When ordered Cd0.125Hg0.375Zn0.5Se (space group P3m1) (biaxially strained by +1.6% in the (10-10) plane, cell otherwise fixed) is calculated with PBEsol, the strain energy per atom is 5.072 meV/atom and the average in-plane stress (σxx + σyy)/2 (tensile > 0) is 1.935 GPa.

When PuS (space group P6_3/mmc) (wurtzite starting geometry) is calculated with PBEsol+SOC, the near-Fermi-level density of states (DOS, window half-width ≈ 0.2 eV) is 2.635 states/eV per atom, the largest local spin magnetic moment μ_spin is 5.025 μ_B, the largest orbital moment magnitude on any atom is 2.255 μ_B and the energy relative to the Pm-3m phase is 54.01 meV/atom.

We ran HSE06 on bromellite (BeO) (-2.4% axial strain in the [1-100] direction) and found that its calculated Eg (direct) is 9.694 eV, its harmonic mean of the directional hole effective masses is 1.063 m0, its strain energy per atom is 5.381 meV/atom and its uniaxial stress (tension positive) is -10.29 GPa. When unstrained BeO (wurtzite, P63mc) is measured, the band gap is 10.6 eV.

We ran PBEsol on Ga2MgS2Se2 (space group P1) (remark: without LO-TO splitting) and found that its highest phonon wavenumber at q = 0 (without LO–TO splitting) is 349 cm^-1.

When GaFeMnV (space group F-43m) is calculated with MS-B86bl (remark: doubtful), the net magnetic moment μ is 0.2 μ_B/atom. As measured, GaFeMnV (alloy, disordered L2_1-type Heusler, Fe/Mn mixed 50:50, Fm-3m) has a saturation moment per atom of 0.23 μB (5 K, isothermal magnetization).

When IrCu2Al4 (space group Cmmm) is calculated with MACE-MPA-0 (machine-learned potential), the VRH shear modulus G is 76.05 GPa, the E_VRH is 195.2 GPa, the Poisson's ratio from the Hill-averaged bulk and shear moduli is 0.283, the polycrystalline P-wave velocity is 6.019 km s⁻¹, the transverse elastic wave velocity in the polycrystal is 3.310 km s⁻¹ and the elastic Debye temperature θD is 449.4 K.

When Cu3AsS4 (space group Pc) is calculated with PET-OMat-S (machine-learned potential), the heat of formation is -0.2 eV/atom. As measured, Cu3AsS4 (enargite, Pmn21) has a formation enthalpy of -179 kJ/mol (298.15 K).

When NiMn5Fe6 (space group Immm) is calculated with MACE-MPA-0 (machine-learned potential), the bulk modulus B is 119 GPa.

When cubic double perovskite TaAlSr2O6 (+2% axial strain in the [110] direction) is calculated with PBEsol (remark: doubtful: two programs disagree under PBEsol), the extinction coefficient at 193 nm is 0.578.

When BaNa2SiSe4 (space group I-42m) is calculated with PBEsol, the stiffness matrix element C44 is 11.65 GPa.

We ran LDA on C28H12F4N4O2S2 (space group P-1) (at 2 GPa) (remark: doubtful: the gap is so narrow that the bands may be inverted) and found that its harmonic mean of the directional hole effective masses is 1.192 m0.

When La2Rh4FeBi3 (space group P-4m2) is calculated with PBEsol+DMFT (remark: not the ground state), the calculated band-gap energy is 0.0 eV.